Computed values

rev-vdW-DF2 gives ZrCl2Br2 (space group P2/c) a calculated electronic band gap of 2.9 eV.

HSE06+D3(BJ) gives a two-dimensional structure of HfBiTe (two layers, parallel, Te over Te) a DOS near E_F (about ±0.2 eV) of 0.342 states/eV per atom.

MACE-MPA-0 (machine-learned potential) predicts that YSeS (space group Pmmn) (2 + 2 superlattice) has a ΔE_f of -1.6 eV atom⁻¹.

HSE06 predicts that MgAlGaSe4 (space group P2) (2 + 2 superlattice) has a ΔE_f of -1.0 eV atom⁻¹.

BLYP+SOC gives KRuO3 (space group Pm-3m) a calculated electronic band gap of 0.0 eV.

HLE16 predicts that Li2TaNbFe2Sn2 (space group Pmn2_1) (2 + 2 superlattice) (remark: doubtful) has a CBM effective mass of 0.41 m0.

vdW-DF3-opt1 predicts that molybdenum monoarsenide (MoAs) (space group I4_1md) has a DOS near E_F (about ±0.4 eV) of 0.672 states/eV per atom.

r2SCAN gives Rb2InCuCl6 (space group Fm-3m) a ΔE_f of -1.6 eV atom⁻¹.

PBEsol predicts that MoWPt4Co2 (space group Amm2) (1 + 1 superlattice) has a ΔE_f of -0.2 eV atom⁻¹.

HSE06 gives TiGeO4 (space group P21) (4 + 4 superlattice) (remark: doubtful) an orientationally averaged effective hole mass (harmonic average) of 2.824 m0.

Measurements on BaHI (P4/nmm) find a volume of 30.56 Å³/atom (diffraction). LDA gives barium hydride iodide (BaHI) (space group P4/nmm) an atomic volume of 27 Å3/atom.

PBEsol predicts that ScCuSi (space group Pnma) has a ΔE_f of -0.7 eV atom⁻¹.

When MgSe (zincblende, F-43m) is measured, the band gap is 4.0 eV. LDA gives B4 magnesium selenide a calculated electronic band gap of 2.4 eV.

As measured, VAu2 (Cmcm) has a volume of 15.93 Å³/atom (diffraction). SevenNet-l3i5 (machine-learned potential) gives VAu2 (space group Immm) (remark: doubtful: it relaxed to a cell whose proportions differ from the given one's by over 8%) an atomic volume of 17 Å3/atom.

As measured, Cr2Al (I4/mmm) has a formation enthalpy of -32.7 kJ/mol (C11). r2SCAN gives MoSi2-type Cr2Al a ΔE_f of 0.0 eV atom⁻¹.

PET-OMAD-S (machine-learned potential) predicts that Nb3Ru (space group Cmcm) has a ΔE_f of -0.2 eV atom⁻¹.

r2SCAN gives TaTiSi (space group P4/nbm) (2 + 2 superlattice) a calculated electronic band gap of 0.0 eV.

vdW-DF3-opt2 gives TaRuGe (space group Pnma) a DOS near E_F (about ±0.4 eV) of 0.614 states/eV per atom.

PBEsol gives TiNbFe3Pt3 (space group Pmm2) (1 + 1 superlattice) an atomic volume of 14 Å3/atom.

AM05 predicts that YLuTa2N4 (space group P-3m1) (3 + 3 superlattice) has a calculated electronic band gap of 0.0 eV.

MACE-MPA-0 (machine-learned potential) predicts that U2CuAuSn2 (space group P-3m1) (2 + 2 superlattice) has an atomic volume of 21 Å3/atom.

PBEsol gives IrCoGe (space group P4/nmm) an atomic volume of 13 Å3/atom.

PET-MAD-S 1.6 (machine-learned potential) predicts that Ti3Ag3Pt2 (space group R-3m) (2 + 2 superlattice) has a ΔE_f of -0.3 eV atom⁻¹.

PBEsol predicts that Gd4BiSbO4 (space group Pmmn) (2 + 2 superlattice) has a net magnetization of 2.8 μB per atom.

HSE06 predicts that Ta5V5Ru2 (space group Pmma) (2 + 2 superlattice) has an atomic volume of 15 Å3/atom.

r2SCAN predicts that Hg2SnGeAs2P2 (space group P-4) (2 + 2 superlattice) has an atomic volume of 25 Å3/atom.

PBEsol gives zinc metasilicate (ZnSiO3) (space group R3c) an orientationally averaged effective hole mass (harmonic average) of 1.989 m0, a Hill-averaged shear modulus G_H of 145.7 GPa, an aggregate Young's modulus Y (VRH) of 365.6 GPa, a single-crystal elastic constant C11 of 510.6 GPa, a single-crystal elastic constant C12 of 190.4 GPa and a single-crystal elastic constant C13 of 123.3 GPa.

PET-OMat-S (machine-learned potential) predicts that Cs2Cd2PBi (space group P4mm) has an atomic volume of 36 Å3/atom.

LDA gives MnRhCoGa (space group F-43m) a bulk modulus of 236 GPa.

vdW-DF-cx gives HfCu3 (space group Pm-3m) a DOS near E_F (about ±0.4 eV) of 0.994 states/eV per atom.

r2SCAN gives Sc2HfIn (space group P4/mmm) an atomic volume of 23 Å3/atom.

PBEsol predicts that A15 vanadium-gallium has an atomic volume of 13 Å3/atom.